DFT results

With r2SCAN meta-GGA, we obtain for ZrN(10-10) (No. 194) (8.3 Å thick layer) a density of states within about 0.2 eV of the Fermi level of 0.356 states/eV per atom. With HSE06@PBE, we obtain for a (0001)-oriented surface of low quartz (SiO₂) (10.9 Å thick layer) a calculated smallest direct gap of 5.723 eV. Measurements on bulk SiO2 (P42/mnm) find an optical gap of 8.75 eV (single crystal, 290 K, optical absorption threshold). Calculations on ordered Ba₀.₅Sr₀.₅Hf₀.₅Ti₀.₅O₃ (No. 216) with TPSS (remark: doubtful: it includes the strain energy of another functional's geometry) yield an energy of mixing from BaSrTi2O6 and BaSrHf2O6 in the Fm-3m structure of 2.473 meV/atom. Calculations on InAl2N2P (P3m1) with DFT (PBEsol) yield a density of states within about 0.4 eV of the Fermi level of 0.081 states/eV per atom. With GW (G₀W₀@PBE), we obtain for ordered K₀.₅Na₀.₅Ta₀.₅Nb₀.₅O₃ (No. 216) a calculated band gap of 3.02 eV. Calculations on a 2D sheet of 1T-TaS₂ (No. 164) (1-layer) with DFT (PBE) (remark: doubtful: it includes the strain energy of another functional's geometry) yield an energy of formation of -1.11 eV per atom. With r2SCAN meta-GGA, we obtain for ordered PbS₀.₅Se₀.₅(110) (No. 123) (9.0 Å thick layer) a mean distance to the nearest neighbour of 2.927 Å, a distance between the film's outermost nuclei of 6.015 Å and a shortest distance between two atoms of 2.847 Å. Calculations on YScAl₂N₄ (No. 47) with DFT (PBEsol) yield an energy of formation of -1.35 eV per atom. With DFT (PBEsol), we obtain for Zr3CN2 (P-3m1) a lattice constant a of 3.253 Å and a lattice constant c of 7.936 Å. With HSE06 hybrid DFT, we obtain for a neutral selenium vacancy in ordered Cd₀.₅Hg₀.₅Se₀.₅Te₀.₅ (No. 156) (36-atom simulation cell) a calculated widest gap near the Fermi level of 1.111 eV and a calculated gap between filled and empty levels of 1.111 eV. With PET-OMAD-S (machine-learned potential), we obtain for ordered Hf₀.₅Ti₀.₅N(11-20) (No. 187) (7.6 Å thick layer) a surface energy of 2.64 J/m². With DFT (PBEsol), we obtain for a fluorine substitutional on nitrogen in B1 HfN (1 out of 16) a substitution energy of 1.42 eV. With PET-OMat-S (machine-learned potential), we obtain for NiFe(11-20) (No. 166) (6.3 Å thick layer) a surface energy of 2.34 J/m². With DFT (PBE), we obtain for N substituting for O (next to 1 Ir and 2 Ti) in TiIrO4 (Cmmm) (1 in 16) a density of states within about 0.4 eV of the Fermi level of 0.387 states/eV per atom. Calculations on a 2D sheet of ordered In₀.₂₅Ga₀.₇₅Se (No. 8) (1-layer) with HSE06@PBE (remark: doubtful) yield an electron affinity of 3.72 eV. Calculations on RuNiCu(110) (No. 107) (7.3 Å thick layer) with DFT (PBE) yield a work function of 4.77 eV. With DFT (PBEsol), we obtain for ZnS₂ (No. 205) a volume of 17.1 Å³ per atom. Calculations on Sb substituting for Se (site 3 of 3) in Nb2Mo2S5Se3 (P3m1) (16.7% Sb) with PBE+D3(BJ) yield a density of states within about 0.4 eV of the Fermi level of 0.368 states/eV per atom. With PBE+D3(BJ), we obtain for As substituting for Se in ZrHfS3Se (P3m1) (1 in 4) a lattice constant a of 3.621 Å, a lattice constant c of 11.87 Å, a mean distance from the doped site to its 3 nearest neighbours of 2.739 Å and a change in volume per atom of -0.703 %. Calculations on Ge substituting for Al (site 3 of 4) in Al4TeSeS2 (P3m1) (1 in 16) with PBE+D3(BJ) yield a lattice constant a of 3.713 Å, a lattice constant c of 16.08 Å, a mean distance from the doped site to its 4 nearest neighbours of 2.600 Å and a change in volume per atom of -1.189 %. With PET-OMat-S (machine-learned potential), we obtain for SnPbGe2Si20 (P1) an energy of formation of 0.09 eV per atom. With MACE-MPA-0 (machine-learned potential), we obtain for ordered Zr₀.₅Ti₀.₅VCo₂Si₂ (No. 6) a volume of 13.1 Å³ per atom. Calculations on ZrCoNiSi₂ (No. 119) with MACE-MPA-0 (machine-learned potential) yield a volume of 13.6 Å³ per atom. Calculations on Si₄GeC₃ (No. 215) with PBE+D3(BJ) (remark: doubtful) yield a density of states within about 0.4 eV of the Fermi level of 0.115 states/eV per atom. Calculations on the (100) surface of WMoGe2Si2 (C2/m) (12.0 Å film) with PET-OMat-S (machine-learned potential) yield a surface energy of 1.62 J/m². Calculations on MnFeNi₂(110) (No. 47) (6.3 Å thick layer) with optB88-vdW yield a net moment of 1.98 μB per atom. Calculations on a neutral Ta-on-Nb antisite in Li2TaNbO6 (R3) (40-atom cell) with HSE06@PBE yield a calculated widest gap near the Fermi level of 5.498 eV and a calculated gap between filled and empty levels of 5.498 eV. With DFT (PBEsol), we obtain for InCl (No. 63) a volume of 27.4 Å³ per atom. Experimentally, InCl (P213) has a volume of 29.56 Å³/atom (diffraction). With DFT (PBEsol), we obtain for B substituting for N (site 2 of 2) in Hf4CN3 (I4/mmm) (6.67% B) a density of states within about 0.4 eV of the Fermi level of 0.236 states/eV per atom. With PBE+D3(BJ), we obtain for a 2D sheet of ordered InSe₀.₅S₀.₅ (No. 156) (4L) (remark: doubtful) an electron affinity of 4.66 eV. With rev-vdW-DF2, we obtain for AsGaSe2Te (Cm) a mean spacing of the layers of 9.421 Å. Calculations on SnGe4 (C2/m) with r2SCAN meta-GGA yield a lattice constant a of 13.74 Å, a lattice constant b of 4.141 Å, a lattice constant c of 10.14 Å, a density of 5.406 g/cm³, a mean distance to the nearest neighbour of 2.492 Å and a β of the conventional cell of 119.4 °.